Mg2GeBr6 [P-31m] by r2SCAN+rVV10 shifted to the HSE06 gap => n(0) 2.05, electronic dielectric constant 4.21, n at 589 nm 2.13, birefringence in the long-wavelength limit 0.066, 589 nm birefringence 0.075, Abbe number (νd) 19
monoclinic Cu2SiS3 by r2SCAN shifted to the HSE06 gap => n(0) 2.71, electronic dielectric constant 7.33, n at 589 nm 3.04, birefringence in the long-wavelength limit 0.100, 589 nm birefringence 0.172, direct absorption edge (α = 1 μm⁻¹) 1.86 eV
CdCo(AsO4)(OH) [Pnma] by r2SCAN+U shifted to the HSE06 gap => n(0) 1.87, electronic dielectric constant 3.50, n at 589 nm 1.91, birefringence in the long-wavelength limit 0.040, 589 nm birefringence 0.044, direct absorption edge (α = 1 μm⁻¹) 4.07 eV
InLi2RbBr6 [R-3, #148] by r2SCAN+rVV10 shifted to the HSE06 gap => n(0) 1.76, electronic dielectric constant 3.10, n at 589 nm 1.80, birefringence in the long-wavelength limit 0.021, 589 nm birefringence 0.027, Abbe number (νd) 26
YCmSe3 [Cmcm, #63] by r2SCAN+rVV10 shifted to the HSE06 gap => n(0) 2.79, electronic dielectric constant 7.76, n at 589 nm 3.25, birefringence in the long-wavelength limit 0.111, 589 nm birefringence 0.428, direct absorption edge (α = 1 μm⁻¹) 2.05 eV
LuF3 [P-3m1, #164] by r2SCAN shifted to the HSE06 gap => n(0) 1.51, electronic dielectric constant 2.28, n at 589 nm 1.52, birefringence in the long-wavelength limit 0.009, 589 nm birefringence 0.009, Abbe number (νd) 110; vs measured: LuF3 (Pnma): refractive index 1.525 (at 589 nm), electronic permittivity 2.453 (along c, 295 K, polarized infrared reflectance)
V2CrO6 [P-1, #2] by r2SCAN+U shifted to the HSE06 gap => n(0) 2.21, electronic dielectric constant 4.86, n at 589 nm 2.34, birefringence in the long-wavelength limit 0.175, 589 nm birefringence 0.246, direct absorption edge (α = 1 μm⁻¹) 2.52 eV
ReHgNaO4 [Cmcm, #63] by r2SCAN+rVV10 shifted to the HSE06 gap => n(0) 1.97, electronic dielectric constant 3.89, n at 589 nm 2.05, birefringence in the long-wavelength limit 0.057, 589 nm birefringence 0.074, Abbe number (νd) 18
ReSm3O8 [P2_1/c, #14] by r2SCAN shifted to the HSE06 gap => n(0) 2.33, electronic dielectric constant 5.42, n at 589 nm 2.46, birefringence in the long-wavelength limit 0.045, 589 nm birefringence 0.055, Abbe number (νd) 11
Rb2Be(SO4)2·2H2O [P21/c] by r2SCAN shifted to the HSE06 gap => n(0) 1.50, electronic dielectric constant 2.26, n at 589 nm 1.51, birefringence in the long-wavelength limit 0.008, 589 nm birefringence 0.008, Abbe number (νd) 88
InHgCsF6 [Imma, #74] by r2SCAN shifted to the HSE06 gap => n(0) 1.52, electronic dielectric constant 2.30, n at 589 nm 1.53, birefringence in the long-wavelength limit 0.011, 589 nm birefringence 0.013, Abbe number (νd) 51
TiY3Li3S8 [R-3m, #166] by r2SCAN shifted to the HSE06 gap => n(0) 2.47, electronic dielectric constant 6.08, n at 589 nm 2.77, birefringence in the long-wavelength limit 0.171, 589 nm birefringence 0.265, direct absorption edge (α = 1 μm⁻¹) 2.27 eV